Computed values

compound  symmetry  case  method  remark  result  lab value
Bi2O6Zn  C2, No. 5  -  DFT-r2SCAN  -  mean atomic volume 13.0 Å³ per atom  -
ordered Hf0.5Ti0.5MoO4  P2/m, No. 10  -  DFT-PBEsol  -  mean atomic volume 11.3 Å³ per atom  -
Ca2IrO6Pt  P-3m1, No. 164  -  DFT-r2SCAN  -  mean atomic volume 13.1 Å³ per atom  -
HfS2Br2  C2/m  +4.5% biaxial strain in the (001) plane  rev-vdW-DF2  -  average of the two in-plane principal stresses (tension taken as positive) 3.469 GPa  -
C14H22CuN4  P-1, No. 2  at p = 1 GPa  rVV10  doubtful: the cell isn't fully relaxed  frequency of the lowest Γ-point optical mode (negative values denote imaginary frequencies) 31.61 cm-1  -
C4H8N2O4  C2/m, No. 12  at p = 8 GPa  HSE06+D3  -  calculated band gap 4.48 eV  -
ordered In0.5Ga0.5N  P-3m1, No. 164  -  MS2  -  energy at which optical absorption first reaches 10 per micrometre 3.041 eV; optical reflectance for 589 nm light 27.91 %; n at 589 nm 3.225; optical extinction coefficient at a wavelength of 589 nm 0.213; n at 193 nm 1.933; optical extinction coefficient at a wavelength of 193 nm 2.568  -
ordered Ga0.75Al0.25P0.5Sb0.25As0.25  P1, No. 1  at p = 1 GPa  DFT-r2SCAN  -  hole eff. mass (directional harmonic avg.) 0.200 m_e  -
ordered Mg0.5Hg0.5PbAs2  I-4, No. 82  -  DFT-r2SCAN  -  lattice parameter a 6.194 angstrom; lattice constant c 12.37 angstrom; density ρ 6.569 g/cm^3; average nearest-neighbour interatomic distance 2.652 angstrom; shortest As–neighbor distance in the first coordination shell 2.621 angstrom; longest As bond length in the first coordination shell 2.724 angstrom  -
HSScSe  Cmc2_1, No. 36  +2% equibiaxial strain in (010)  r2SCAN+rVV10  -  mean atomic volume 22.2 Å³ per atom  -
OSe2SiSr  P2_12_12_1, No. 19  -  DFT-PBEsol  -  mean atomic volume 22.9 Å³ per atom  -
Ni2P2Sr  I4/mmm, No. 139  -1.2% equibiaxial strain in (110)  rMS-RPBEl  -  mean atomic volume 16.9 Å³ per atom  -
Mg6TiO8  Fm-3m  +1% uniaxial strain along [001]  DFT-r2SCAN  without LO-TO splitting  top zone-centre optical mode 670 cm-1  -
barium hexafluorozirconate (BaZrF6)  Fm-3m, No. 225  -2.25% equibiaxial strain in (110)  WC  -  calculated band gap 7.11 eV  -
NaLiZnTe2  I-4m2  -  DFT-HSE06  -  calculated E_g (direct) 2.175 eV  -
Y2SbO2  I4/mmm  -  DFT-HSE06  -  electronic DOS in a window of about ±0.2 eV centered on the Fermi energy 0.105 states/eV per atom  -
CdCs2GeO4  I-4, No. 82  -  rMGGAC  -  electron effective mass m* 0.41 m_e  -
C2HfTi2  P3m1, No. 156  at p = 5 GPa  PET-OMat-S (machine-learned potential)  -  mean atomic volume 13.0 Å³ per atom  -
W2CoPtSi2  R-3m  -  DFT-PBEsol  -  calculated band gap 0.00 eV  -
As4NbTi4VZr2  Amm2, No. 38  -  DFT-r2SCAN  -  net magnetization 0.13 μB/atom  -
silicon (Si)  C2/m, No. 12  -  Tersoff (force field)  -  mean atomic volume 21.1 Å³ per atom  Si (Fd-3m): volume = 20.02 Å³/atom (diffraction)
MoS6Se2Sn3  C2/m, No. 12  -  DFT (LDA)  -  electronic DOS in a window of about ±0.4 eV centered on the Fermi energy 0.559 states/eV per atom  -
C3HfNTa4  Cm, No. 8  -0.5% [100] uniaxial strain  DFT-r2SCAN  -  lattice parameter a 9.919 angstrom; cell parameter along the b axis 4.459 angstrom; lattice constant c 7.027 angstrom; density ρ 14.31 g/cm^3; average nearest-neighbour interatomic distance 2.150 angstrom; shortest Ta–neighbor distance in the first coordination shell 2.124 angstrom  -
cobalt digermanide (CoGe2)  I4/mmm, No. 139  -  DFT-HSE06  -  mean atomic volume 13.7 Å³ per atom  -
C6H10Br2HgN2S4  P-1  -  SCAN+rVV10  -  calculated E_g (direct) 3.194 eV  -
Co4MnTe6  R-3, No. 148  -2% equibiaxial strain in (0001)  DFT-HSE06  not the ground state; doubtful  total energy per atom referenced to zero strain 4.711 meV/atom; average of the two in-plane principal stresses (tension taken as positive) -1.274 GPa  -
Ni7Si  P-6m2  -  DFT-PBEsol  -  incompressibility 233 GPa  -
Co3Pd4Sn2  C2/m, No. 12  -  DFT-PBEsol  -  mean Co-site bond distance (CN = 12) 2.720 angstrom  -
wolframite indium niobate  -  -0.8% [100] uniaxial strain  DFT-HSE06  -  calculated band gap 4.83 eV  -
MoW3NiSi7  Pmm2  -  OFR2  -  electronic DOS in a window of about ±0.4 eV centered on the Fermi energy 0.533 states/eV per atom  -
aluminum monoselenide (AlSe)  P6_3mc, No. 186  -  DFT (LDA)  -  mean atomic volume 24.1 Å³ per atom  -
C9H5N  P-1, No. 2  +1.5% equibiaxial strain in (001)  rVV10  doubtful  hole eff. mass (directional harmonic avg.) 2.481 m_e  -